Calculated properties

## Sn2PtS3Se3 (space group P3m1, No. 156), +1% uniaxial strain along [1-100], other dimensions held
TPSSh results
calculated band gap: 0.8 eV

## CdHg3Te4 (space group I-42m), +1% biaxial strain in the (100) plane
HISS+SOC results
calculated band gap: 0.3 eV

## Ir3Ag2Cu2 (space group I4mm, No. 107)
vdW-DF3-opt2 results
calculated band gap: 0.0 eV

## Ru2NiPtSi2 (space group P4/mmm, No. 123)
HSE06 results
calculated band gap: 0.0 eV

## SrAu2Ga2 (space group P4/nmm, No. 129)
HSE06 results
calculated band gap: 0.0 eV

## Pu4BiAs3 (space group Pm-3m)
rVV10 results
calculated band gap: 0.0 eV

## Ti3Pt (space group Pm-3m, No. 221)
PBEsol results
calculated band gap: 0.0 eV
experiment: Ti3Pt (Pm-3n): band gap = 0 eV (a metal, no gap)

## PbS3 (space group P21/m, No. 11), at 1.5 GPa
HSE06 results
remark: doubtful
calculated band gap: 0.4 eV

## YbScRh2Te2 (space group P-4m2, No. 115)
r2SCAN-L results
remark: 4f levels left out
calculated band gap: 0.0 eV

## Ti4MnAg3 (space group P4/mmm, No. 123)
HSE06 results
calculated band gap: 0.0 eV

## Ni3Se2 (space group Cmcm, No. 63)
AM05 results
calculated band gap: 0.0 eV

## CoAgPtNiAl4 (space group Pmmm, No. 47)
PBEsol results
calculated band gap: 0.0 eV

## C16H8N2 (space group P-1, No. 2)
DD-r2SCANH results
calculated band gap: 3.0 eV

## Ca3YPt4 (space group I4/mmm, No. 139), +0.75% uniaxial strain along [001]
HSE06 results
calculated band gap: 0.0 eV

## Ga3AlO6 (space group Cmc21)
PBEsol results
calculated band gap: 2.1 eV
experiment: Al0.5Ga1.5O3 (alloy, monoclinic beta, C2/m): band gap = 5.15 eV (film, XPS energy loss onset)

## LaCrH6 (space group R-3m, No. 166)
DD-r2SCANH results
remark: not the ground state
calculated band gap: 1.9 eV

## GeC (space group P63/mmc, No. 194)
HSEsol results
calculated band gap: 1.0 eV

## HfSi3C4 (space group Amm2, No. 38)
sX-LDA results
calculated band gap: 1.5 eV

## C8H10INO (space group P-1)
GW (G0W0@r2SCAN) results
calculated band gap: 4.8 eV

## MoWIr6Ge8 (space group R3), at 16 GPa
BEEF-vdW results
calculated band gap: 0.0 eV

## Si7Ge2Sn5 (space group R3m, No. 160)
HSE06 results
calculated band gap: 0.4 eV

## SnGe3Pb6 (space group Imm2, No. 44)
r2SCAN results
calculated band gap: 0.0 eV

## TaPt3 (space group Pm-3m, No. 221), -2% biaxial strain in the (110) plane
TM results
calculated band gap: 0.0 eV

## Sr3Sb2O8 (space group R-3m, No. 166)
evGW0@PBEsol results
calculated band gap: 5.1 eV